Task: estimate the LDA+SOC result for rock-salt BaSe (under uniaxial strain of -3% in the [111] direction).
Answer: volume 33.8 Å³/atom
In experiments on unstrained BaSe (Fm-3m), the volume is 35.94 Å³/atom (diffraction).

Q: What does PBEsol give for wurtzite CdS (P6_3mc, no. 186)?
A: The volume is 24.8 Å³/atom.
Experiment gives it a volume of 25.12 Å³/atom (diffraction).

Task: estimate the PET-OMat-S (machine-learned potential) result for half-Heusler ZrCoAs.
Answer: volume 16.6 Å³/atom

Task: estimate the WC result for HfMoN2 (P-6m2).
Answer: volume 10.7 Å³/atom

Task: estimate the LDA result for B3As2Sb (I-4m2).
Answer: volume 14.6 Å³/atom

Q: What does PBEsol give for zinc-blende BP (F-43m, no. 216) (under uniaxial strain of -0.5% in the [111] direction)?
A: The volume is 11.5 Å³/atom.
Experimentally, unstrained BP (F-43m) has a volume of 11.68 Å³/atom (diffraction).

Task: estimate the PBEsol result for cubic CdF2 (biaxial ε_∥ = +1.6%, (001) plane).
Answer: volume 13.3 Å³/atom
Experimentally, unstrained CdF2 (Fm-3m) has a volume of 13.03 Å³/atom (diffraction).

Task: estimate the PET-MAD-S 1.6 (machine-learned potential) result for D022 TiAl3 (I4/mmm, no. 139) (under uniaxial strain of +0.8% in the [001] direction).
Answer: volume 15.7 Å³/atom

Q: What does rigid-ion Morse (force field) give for rutile GeO2 (P4_2/mnm, no. 136) (biaxial ε_∥ = +3%, (100) plane)?
A: The volume is 9.7 Å³/atom.
As measured, unstrained GeO2 (P42/mnm) has a volume of 9.20 Å³/atom (diffraction).

Q: What does PBE give for Hf3NbC4 (Pm-3m, no. 221)?
A: The volume is 12.2 Å³/atom.

Q: What does PET-OMat-S (machine-learned potential) give for TaNbN (P4/nmm)?
A: The volume is 13.4 Å³/atom.

Q: What does PBEsol give for zinc-blende BeSe (F-43m, no. 216)?
A: The volume is 16.9 Å³/atom.